DFT results

We ran r2SCAN meta-GGA on NbOCl2 (space group C2, monoclinic) and found that its ε_∞ (r2SCAN) is 4.85.

When B-Ta2O5 is calculated with r2SCAN meta-GGA, the calculated E_gap is 3.67 eV. In the lab, Ta2O5 (phase not stated) shows a band gap of 3.85 eV (crystalline).

We ran HSE06 hybrid DFT on ThNCl (space group P4/nmm, tetragonal) and found that its calculated minimum direct band gap is 3.96 eV.

We ran r2SCAN meta-GGA on LaPd2Al (space group Pnma) and found that its magnetic moment per atom is 0.00 μ_B/atom.

We ran HSE06+D3 on Cs2O (space group P-3m1) and found that its formation energy from the elements is -1.10 eV atom⁻¹. In the lab, Cs2O (R-3m) shows a formation enthalpy of -82.7 kcal/mol (298 K).

We ran the study of a defect (r2SCAN+rVV10, against HSE06's band edges) on the H interstitial in AgCu2I3 (silver copper iodide) (space group Imm2, orthorhombic) and found that its ΔE_f of the defect at midgap under optimal growth conditions for its formation is 1.56 eV.

We ran VASP (r2SCAN) on InP:Zn ([Zn] = 1×10¹³ cm⁻³, ε = +0.6%) and found that its E_b is 38.0 meV, its root mean square (RMS) radius is 2.64 nm and its freeze-out temperature is 45.0 K.

When rock-salt LuSe (space group Fm-3m) is calculated with DFT (PBE), the theoretical density is 9.41 g/cc, the decomposition energy (negative if stable) is -14 meV/atom, the cohesive energy E_c is 4.92 eV atom⁻¹ and the Fermi-level density of states is 0.50 per eV per atom.

When the (10-12) face of Sc2Ir3Si (scandium iridium silicide) (space group P6_3/mmc, hexagonal) is calculated with RPBE, the energy of carbon adsorption with the revised Perdew–Burke–Ernzerhof (RPBE) functional is 1.99 eV.

We ran r2SCAN meta-GGA on YWO4Cl (space group C2/m) and found that its formation energy from the elements is -2.84 eV atom⁻¹.

When intermetallic PrRuSn (space group Pnma, orthorhombic) is calculated with r2SCAN meta-GGA (remark: 4f moments left out), the magnetic moment per atom is 0.00 μ_B/atom.

When HfSiSe (space group P4/nmm) is calculated with r2SCAN+rVV10, the theoretical density is 8.74 g/cc, the decomposition energy (negative if stable) is -62 meV/atom, the cohesive energy E_c is 5.86 eV atom⁻¹ and the Fermi-level density of states is 0.08 per eV per atom. Experimentally, it has a density of 8.65 g/cm³ (tetragonal, X-ray density).

We ran r2SCAN meta-GGA on PaUAs4 (protactinium uranium arsenide) (space group P2_1/m, monoclinic) and found that its cell volume per atom is 22.0 Å^3/atom.

We ran r2SCAN+D4 on AuThN (gold thorium nitride) (space group R-3m, rhombohedral) and found that its cell volume per atom is 20.6 Å^3/atom.

We ran r2SCAN meta-GGA on Nb3NiSi3 (niobium nickel silicide) (space group Immm, orthorhombic) and found that its formation energy from the elements is -0.70 eV atom⁻¹.

We ran DFT (PBE) on the (11-20) face of intermetallic PtPb (space group P6_3/mmc, hexagonal) and found that its work function is 4.25 eV.

We ran DFT (PBEsol) on AcAlSi (actinium aluminum silicide) (space group P-6m2, hexagonal) and found that its magnetic moment per atom is 0.00 μ_B/atom.

We ran r2SCAN meta-GGA on HgTiTe2 (mercury titanium telluride) (space group P6_3/mmc, hexagonal) and found that its theoretical density is 6.96 g/cc, its decomposition energy (negative if stable) is 99 meV/atom and its cohesive energy E_c is 2.94 eV atom⁻¹.

We ran DFT (PBE) on the CH2-bridged dimer H-Si(O)-CH2-Si-Cl (strain = +2%) and found that its E_strain + E_steric is 1.14 eV per dimer and its ionization energy E_I is 4.79 eV.

We ran r2SCAN meta-GGA on Tm6ReO12 (thulium rhenium oxide) (space group R-3, rhombohedral) (remark: 4f moments left out; the magnetic order is undecided) and found that its highest magnetic moment on any atom is 0.46 μ_B, its saturation magnetisation μ_0M_s is 0.05 T and its energetic preference for ferromagnetism over the lowest-lying alternative ordering is 0.0 meV per magnetic atom.

We ran VASP (PBEsol) on a Σ5(310) Cu bicrystal with Nb at the boundary and found that its solute segregation energy ΔE_seg is -1.38 eV per solute, its solute embrittlement potency (EP) is -1.10 eV per solute, its ΔE_seg of the most weakly bound solute is -1.38 eV and its grain boundary excess length is 0.994 Å.

We ran VASP (RPBE) on the +1% strained Pt3Sn/Ru(0001) surface at 10000 Pa and 170 °C and found that its minimum exchange energy with the second layer is 1.03 eV, its energy barrier for O + H is 0.72 eV, its barrier height for OH + H is 0.75 eV and its base-10 logarithm of the cleaning time in seconds is 0.36.

When wurtzite InP is calculated with HSE06 hybrid DFT, the calculated E_gap is 1.42 eV. In the lab, InP (P63mc) shows a band gap of 1.42 eV (nanostructure, 300 K, photoluminescence).

We ran VASP (PBEsol with hybrid band edges) on 4H-SiC, doped with 10^18.8 cm⁻³ Al, grown at 1350 °C with anion share 1 and 10^−1 bar of hydrogen (remark: hydrogen from H2 or its compound with the anion, whichever gives it the lower chemical potential) and found that its log10 of the free hole concentration p in cm⁻³ is 16.47, its acceptor level measured from the valence-band edge is 0.354 eV, its base-10 logarithm of the compensating charge per cubic centimeter is 15.29 and its supersaturation expressed as a chemical potential difference is -0.0579 eV.

When BaAsO2I (space group Cmcm, orthorhombic) is calculated with r2SCAN+rVV10, the formation energy from the elements is -1.94 eV atom⁻¹.

We ran HSE06 hybrid DFT on Be4TeSe3 (space group P3m1, trigonal) and found that its calculated minimum direct band gap is 3.36 eV.

We ran DFT (PBE) on the (0001) surface of Lu (space group P63/mmc) and found that its surface energy is 1.16 J/m^2.

When the (110) face of intermetallic SrPd (space group Pm-3m, cubic) is calculated with r2SCAN+rVV10, the work function is 2.82 eV.

We ran r2SCAN meta-GGA on FeCoAs (iron cobalt arsenide) (space group P-62m, hexagonal) and found that its theoretical density is 8.43 g/cc, its decomposition energy (negative if stable) is 201 meV/atom, its cohesive energy E_c is 4.12 eV atom⁻¹ and its Fermi-level density of states is 0.28 per eV per atom.

We ran r2SCAN meta-GGA on NdPS (space group Pnma, orthorhombic) and found that its cell volume per atom is 22.1 Å^3/atom.

When RaBaMgH6 (radium barium magnesium hydride) (space group P3m1, trigonal) is calculated with r2SCAN meta-GGA, the magnetic moment per atom is 0.00 μ_B/atom.

We ran r2SCAN+rVV10 on the (011) face of Ba2Ge (barium germanide) (space group Pnma, orthorhombic) and found that its surface energy is 0.60 J/m^2.